Calculated properties

MgAl2O4 [R3m] was studied in HSE06@PBE, where its calculated largest E$_g$ near the Fermi energy equals 6.433 eV and its calculated highest occupied to lowest unoccupied eigenvalue gap equals 6.433 eV.

Co3Ir6Ag2Cu [Pm] was studied in r²SCAN, where its average DOS within approximately ±0.4 eV of the Fermi level equals 0.873 states/eV per atom, its electron spin polarization in an energy window around E$_F$ equals -5.85 % and its largest local magnetic moment (spin contribution) equals 2.085 μ_B.

The (001) surface of TiAu2 [I4/mmm] (16.9 Å film) was studied in LDA (remark: doubtful: it includes the strain energy of another functional's geometry), where its surface energy equals 2.1 J/m².

Within PBEsol, Sn substituting for Ga in In3GaSb4 [P-43m] (1 in 4) is found to have a lattice constant a of 6.463 angstrom, a mean dopant–neighbour distance over the 4 closest atoms of 2.874 angstrom and a relative change in volume per atom of 2.027 %.

Within HSE06@PBE, gamma-GaSe [R3m] (under -1.5% of biaxial strain in the (0001) plane) is found to have a calculated largest E$_g$ near the Fermi energy of 1.796 eV and a calculated highest occupied to lowest unoccupied eigenvalue gap of 1.796 eV. Measurements on unstrained GaSe (R3m) find a band gap of 2.0 eV.

Al$_3$Ga$_2$InP$_6$ [Cm] was studied in LDA, where its m$_e$* equals 0.24 m_e.

Zn substituting for Ga in Be4ReGa [F-43m] (1 in 4) was studied in PBE (remark: doubtful: it includes the strain energy of another functional's geometry), where its ΔE$_{sub}$ equals 0.2 eV.

Within SevenNet-0 (machine-learned potential), GeSiO4 [I41md] is found to have an E$_f$ of -2.1 eV atom⁻¹.

A two-dimensional (2D) nanosheet of α-GeS (2-layer stack) was studied in HSE06@PBE, where its ionization potential (IP) equals 5.3 eV. When GeS (orthorhombic layered, Pnma) is measured, the ionisation energy is 5.74 eV (XPS).

A neutral interstitial H atom in Cl$_6$Cs$_5$Rb [P-3m1] (36-site supercell) was studied in PBEsol, where its cell spin magnetic moment equals 1 μ_B.

N incorporated on the O sublattice in rutile-type O$_2$Ru (1 in every 16 substituted) was studied in r²SCAN, where its ΔE$_{sub}$ equals 2.6 eV.

The (110) surface of D03-ordered AlFe$_3$ (film thickness 4.1 Å) was studied in PBE, where its average nearest-neighbor distance ⟨d$_{NN}$⟩ equals 2.433 angstrom, its slab thickness between the outermost nuclei equals 2.252 angstrom and its minimum nearest-neighbour distance equals 2.386 angstrom.

Within PBEsol, a (110) surface slab of AsIn (thickness ~9 Å, P replacing the outermost As atoms) is found to have an average nearest-neighbor distance ⟨d$_{NN}$⟩ of 2.562 angstrom, a distance between the outermost atomic planes of 6.757 angstrom and a shortest interatomic distance between a substituted site and the remainder of the film of 2.546 angstrom.

α-Ga$_2$O$_3$ [R-3c] was studied in PBE, where its E$_f$ equals -1.8 eV atom⁻¹. Experimentally, Ga2O3 (β, monoclinic, C2/m) has a formation enthalpy of -1089.1 kJ/mol.

A two-dimensional (2D) nanosheet of BiSbSeTe$_2$ [R3m] (layer count 1) was studied in PBEsol+D3, where its energy of cleavage equals 0.5 J/m².

A neutral Si monovacancy (site 2 of 2) in Pd$_2$Si [P31m] (Pd-rich case, periodic cell with 27 atoms) was studied in LDA (remark: doubtful: it includes the strain energy of another functional's geometry), where its formation energy equals 1.5 eV.